SrLaSe₂ (P4/mmm, no. 123) / DFT (r2SCAN) / heat of formation: -2.28 eV atom⁻¹
CsRbZrTe₃ (P2₁/c, no. 14) / DFT (r2SCAN) / heat of formation: -1.26 eV atom⁻¹
RaCu₂O₄ (Fmmm, no. 69) / r2SCAN+U / heat of formation: -1.38 eV atom⁻¹
Ba₃ScN₃ (Cmce, no. 64) / DFT (r2SCAN) / heat of formation: -0.96 eV atom⁻¹
BaPrCuFeO₅ (P4mm, no. 99) / r2SCAN+U / heat of formation: -2.42 eV atom⁻¹
Al₄SiO₈ (F4̄3m, no. 216) / DFT (r2SCAN) / heat of formation: -2.92 eV atom⁻¹
Bi₂O₃ (bismuth oxide) (Fd3̄m, no. 227) / r2SCAN+rVV10 / heat of formation: -1.30 eV atom⁻¹; vs lab value: Bi2O3 (P21/c): formation enthalpy -137.1 kcal/mol (291 K)
AgPt₃O₆ (Cmmm, no. 65) / DFT (r2SCAN) / heat of formation: -0.58 eV atom⁻¹
Co₇O₈ (P1, no. 1) / r2SCAN+U / heat of formation: -1.13 eV atom⁻¹
Cu₇Ge₂ (P6̄2m, no. 189) / DFT (r2SCAN) / heat of formation: 0.09 eV atom⁻¹
Ni₃TeO₆ (nickel orthotellurate) (Ia3̄, no. 206) / DFT (r2SCAN) / heat of formation: -1.14 eV atom⁻¹; vs lab value: Ni3TeO6 (R3): formation enthalpy -1265 kJ/mol (powder, 298 K, transpiration vapour pressure)
MgZnGeO₄ (Imma, no. 74) / hybrid DFT (HSE06) / heat of formation: -2.03 eV atom⁻¹